{"formula": "W3MoS8", "sg": "Pmm2", "case": "neutral S vacancy (V_S) (site 4 of 4), 24-atom host supercell", "xc": "r2SCAN+rVV10", "theoretical largest spacing between adjacent energy levels near the Fermi level [eV]": 0.292, "theoretical HOMO-LUMO energy gap ΔEHL [eV]": 0.292, "measured": "Mo0.25W0.75S2 (alloy, P63/mmc): band gap 2.27 eV (1 layer, 300 K, scanning tunnelling spectroscopy)"}
{"formula": "KSnP", "sg": "P63mc", "case": "neutral Sn vacancy (V_Sn), 24-atom host supercell", "xc": "LDA", "remark": "doubtful: the moment doesn't fit the electron count, so bands are partly filled on this k-mesh", "theoretical largest spacing between adjacent energy levels near the Fermi level [eV]": 0.464, "theoretical HOMO-LUMO energy gap ΔEHL [eV]": 0.000}
{"formula": "In4TeSeS2", "sg": "P3m1", "xc": "PBE+D3(BJ)", "theoretical largest spacing between adjacent energy levels near the Fermi level [eV]": 0.218, "theoretical HOMO-LUMO energy gap ΔEHL [eV]": 0.218}
{"formula": "Sb2Te3 (antimony(III) telluride)", "case": "freestanding sheet, biaxially strained in-plane by -2%", "xc": "PW91", "theoretical largest spacing between adjacent energy levels near the Fermi level [eV]": 0.899, "theoretical HOMO-LUMO energy gap ΔEHL [eV]": 0.899}
{"formula": "Ge2Si3", "sg": "R3m", "case": "B replacing Si (B_Si) (site 5 of 6), x_B = 5.56%", "xc": "PBE", "theoretical largest spacing between adjacent energy levels near the Fermi level [eV]": 0.535, "theoretical HOMO-LUMO energy gap ΔEHL [eV]": 0.000}
{"formula": "B2AlP2Sb", "sg": "P3m1", "xc": "LDA", "theoretical largest spacing between adjacent energy levels near the Fermi level [eV]": 0.593, "theoretical HOMO-LUMO energy gap ΔEHL [eV]": 0.593}
{"formula": "Li5CuCl6", "sg": "P3m1", "case": "Cd replacing Li (Cd_Li) (site 2 of 5), sublattice concentration 1/15", "xc": "RPBE", "theoretical largest spacing between adjacent energy levels near the Fermi level [eV]": 0.839, "theoretical HOMO-LUMO energy gap ΔEHL [eV]": 0.235}
{"formula": "Mg2GeSiO6", "sg": "R3", "xc": "B3LYP", "theoretical largest spacing between adjacent energy levels near the Fermi level [eV]": 6.560, "theoretical HOMO-LUMO energy gap ΔEHL [eV]": 6.560}